First-principles data

1. Pb4Hg2Se4TeS [Cm]: r2SCAN meta-GGA enthalpy of formation -0.39 eV/atom
2. SrLaCu$_{2}$Sb$_{2}$ [P$\bar{3}$m1]: PET-MAD-S 1.6 (machine-learned potential) elastic constant C$_{44}$ 36.74 GPa, Poisson's ratio from the Hill-averaged bulk and shear moduli 0.246, isotropic aggregate V$_{P}$ 4.019 km s⁻¹, polycrystalline transverse sound velocity 2.332 km s⁻¹, elastic Debye temperature θ$_{D}$ 262.4 K
3. SrPtGe$_{3}$ [I4mm], at a pressure of 5 GPa: r²SCAN+rVV10 average DOS within approximately ±0.2 eV of the Fermi level 0.301 states/eV per atom
4. CoNiGeSi [Pmn2$_{1}$]: DFT (PBEsol) (remark: doubtful) average DOS within approximately ±0.2 eV of the Fermi level 0.334 states/eV per atom
5. RbTlBa2Cl6 [R3]: HSE06 hybrid DFT elastic Debye temperature θ$_{D}$ 128.4 K
6. ZnP2 [Pna21]: DFT (PBEsol) total (electronic + ionic) dielectric constant 11.0; vs experimental value: ZnP2 (P21/c): static permittivity = 9.3 (along c)
7. Nb$_{2}$PtPd [P4/mmm]: PET-OMat-S (machine-learned potential) bulk modulus B 203 GPa
8. CaZnTe$_{2}$ [P$\bar{3}$1m]: TM mean atomic volume 27.6 A^3/atom
9. Y$_{2}$In$_{3}$Ga$_{3}$Sb$_{8}$ [P3m1]: DFT (PBEsol) mean atomic volume 33.6 A^3/atom
10. BaSrO$_{2}$ [P4/mmm]: r2SCAN meta-GGA (remark: doubtful: the cell and its end members may not have kept one structure) energy of mixing ΔE$_{mix}$ (reference states: BaO and SrO, both in space group Fm$\bar{3}$m) 52.13 meV per atom
11. cubic antiperovskite Ba$_{3}$SnO: DFT (PBEsol) G$_{Hill}$ 27.64 GPa, Hill Young's modulus E$_{H}$ 67.89 GPa, elastic constant C$_{11}$ 77.31 GPa, elastic constant C$_{12}$ 23.80 GPa, elastic constant C$_{44}$ 28.24 GPa, Poisson's ratio from the Hill-averaged bulk and shear moduli 0.228
12. W$_{2}$AuPd$_{3}$ [Pmm2], under uniaxial strain of +2.4% in the [001] direction: EAM (force field) (remark: without LO-TO splitting) highest phonon wavenumber at q = 0 (without LO–TO splitting) 176 cm-1
13. YZrB$_{4}$ [P6/mmm]: PET-OMAD-S (machine-learned potential) elastic constant C$_{44}$ 179.7 GPa, Poisson's ratio from the Hill-averaged bulk and shear moduli 0.161, isotropic aggregate V$_{P}$ 8.631 km s⁻¹, polycrystalline transverse sound velocity 5.487 km s⁻¹, elastic Debye temperature θ$_{D}$ 810.4 K
14. NaLiSe [F-43m]: r2SCAN meta-GGA mean atomic volume 22.2 A^3/atom
15. MnPt$_{2}$Ga [Fm$\bar{3}$m]: r2SCAN meta-GGA mean atomic volume 14.8 A^3/atom
16. LuNbS4 [C2/c]: HSE06 hybrid DFT calculated band gap 0.85 eV